At the DFT-PBEsol level, WLi8O6 in R-3 shows a volume per atom of 8.5 Å³/atom.
According to DFT-PBE, Al12CuIr3 in Pmm2 (10 GPa) has a volume per atom of 14.6 Å³/atom.
At the r2SCAN+rVV10 level, ZrTi3O8 in C222 (+0.5% uniaxial strain along [010]) shows a volume per atom of 12.1 Å³/atom.
According to PBE+D3, InSe in R3m has a volume per atom of 30.0 Å³/atom.
At the PBE+D3(BJ) level, InB5N6 in R32 shows a volume per atom of 10.1 Å³/atom.
At the MACE-MPA-0 (machine-learned potential) level, InLiCs2Cl6 in P4/mmm ((001)-plane biaxial strain: -1.6%) (remark: doubtful: it relaxed to a cell whose proportions differ from the given one's by over 8%) shows a volume per atom of 31.8 Å³/atom. Experiment gives unstrained InLiCs2Cl6 (R-3m) a volume of 28.02 Å³/atom (diffraction).
According to SevenNet-0 (machine-learned potential), Hf3SiO8 in C2/m has a volume per atom of 11.5 Å³/atom.
According to PET-OMAD-S (machine-learned potential), Sr2Nb2O7 in Cmc21 (-1.5% biaxial strain in the (100) plane) has a volume per atom of 13.4 Å³/atom. Experiment gives unstrained Sr2Nb2O7 (Cmc21) a volume of 13.58 Å³/atom (diffraction).
According to DFT-PBEsol, Al4NPAs2 in Cm ((001)-plane biaxial strain: +1.5%) has a volume per atom of 18.8 Å³/atom.
According to DFT-PBEsol, ZrN in P6_3/mmc has a volume per atom of 11.8 Å³/atom. Measurements on ZrN (Fm-3m) find a volume of 11.99 Å³/atom (diffraction).
According to DFT-PBEsol, ordered Ga0.25Al0.75N in P3m1 (-0.8% uniaxial strain parallel to [0001]) has a volume per atom of 10.8 Å³/atom.
At the PET-OMAD-S+D3(BJ) (machine-learned potential) level, As2Se3 in C2/m shows a volume per atom of 21.3 Å³/atom. In the lab, it shows a volume of 23.13 Å³/atom (diffraction).
At the MACE-MPA-0 (machine-learned potential) level, AlGa2YAs4 in Pm shows a volume per atom of 26.1 Å³/atom.
According to Stillinger-Weber (force field), ordered Cd0.25Zn0.75Te in P3m1 (+1.5% uniaxial strain parallel to [0001]) has a volume per atom of 29.9 Å³/atom.
According to DFT-PBE, SrMgO4 in I422 has a volume per atom of 11.9 Å³/atom.
According to PET-OMAD-S (machine-learned potential), cubic TaNaO3 has a volume per atom of 12.3 Å³/atom. Experimentally, it has a volume of 12.15 Å³/atom (diffraction).
According to DFT-PBE, NbGe2 in I4/mmm has a volume per atom of 16.6 Å³/atom.
According to DFT-PBEsol, YSc2GaN4 in I4/mmm has a volume per atom of 11.7 Å³/atom.
According to PET-OMAD-S+D3(BJ) (machine-learned potential), luzonite-type In0.25Ga0.75As ((001)-plane biaxial strain: +2.4%) has a volume per atom of 23.8 Å³/atom.
At the PET-MAD-S 1.6 (machine-learned potential) level, NiSi2 in Fm-3m (+3% biaxial strain in the (001) plane) shows a volume per atom of 13.4 Å³/atom. In experiments on unstrained NiSi2 (Fm-3m), the volume is 13.17 Å³/atom (diffraction).
At the DFT-PBEsol level, AlAg2Mg in Fm-3m shows a volume per atom of 16.6 Å³/atom.
At the DFT (LDA) level, SnSi4CGe4 in R3m (3 GPa) shows a volume per atom of 19.2 Å³/atom.
At the DFT-r2SCAN level, SeMoO6 in Cmmm shows a volume per atom of 13.1 Å³/atom.
At the DFT-r2SCAN level, CaAgGe in P-62m (+1.5% biaxial strain in the (0001) plane) shows a volume per atom of 21.8 Å³/atom.